compound, space group, case, method, result, experiment
Ir4 Si4 Ta2 Ti1 Zr1, #6, -, DFT (PBE), electronic density of states near the Fermi level (within about 0.4 eV) 0.504 states/eV per atom, -
Ag1 Al3 La1, #107, -, SevenNet-0 (machine-learned potential), ΔHf -0.4 eV atom⁻¹, -
Hf4CoCu, C2/m, -, DFT (PBE), atomic volume 18 Å3/atom, -
wurtzite InSb, -, -, PBE+D3(BJ), atomic volume 35 Å3/atom, InSb (F-43m): volume 34.12 Å³/atom (diffraction)
Co1 Cu1 La2 Sb4, #115, -, DFT (PBE), net spin moment 0.2 Bohr magnetons per atom, -
MgSiAs2O8, Amm2, "+2% uniaxial strain along [010], other dimensions held", r2SCAN meta-GGA, E_strain 3.675 meV/atom; longitudinal stress in uniaxial tension (+) or compression (−) 5.677 GPa, -
BaPtZnGa, R3m, -, PET-OMAD-S (machine-learned potential), B0 56 GPa, -
ordered AlP0.5As0.5, #31, -0.8% isotropic strain within the (001) plane, DFT (PBEsol), E_strain 1.578 meV/atom; mean in-plane stress (negative in compression) -1.429 GPa, -